Computed values

Crystal & Space group & System & Theory & Work function [eV] & experiment \\
\hline
LaCoSi₂ & Cmcm, orthorhombic & (1 1 0) slab & r²SCAN & 2.73 & - \\
ThCu₂Si₂ & I4/mmm, tetragonal & (1 0 3) slab & r²SCAN+rVV10 & 3.85 & - \\
HfMoS & P4/nmm & (001) surface & r²SCAN+rVV10 & 3.65 & - \\
thorium (Th) & Fm3̄m, cubic & (1 1 1) slab & GGA-PBE & 3.49 & Th (Fm-3m): work function 3.3 eV (polycrystal) \\
SrAl4 & I4/mmm & (112) surface & r²SCAN+rVV10 & 3.86 & SrAl4 (body-centred tetragonal, I4/mmm): work function 3.05 eV (film, (001) face, UPS secondary electron cutoff) \\
CaPt & Pm3̄m, cubic & (1 1 0) slab & r²SCAN+rVV10 & 3.38 & - \\
SrAu₂Si₂ & I4/mmm, tetragonal & (1 0 1) slab & GGA-PBE & 3.02 & - \\
BaNi₂As₂ & P4/mmm, tetragonal & (1 1 3) slab & r²SCAN & 3.55 & - \\
RaNi₂As₂ & I4/mmm, tetragonal & (1 0 1) slab, ISPIN = 1 & r²SCAN & 3.98 & - \\
AgCuO2 & C2/m & (100) surface & r²SCAN & 5.83 & - \\
BaGa2H2 & P-3m1 & (01-11) surface & r²SCAN+rVV10 & 3.46 & - \\
Tc₂H & P3̄m1, trigonal & (0001) slab & r²SCAN+rVV10 & 4.80 & - \\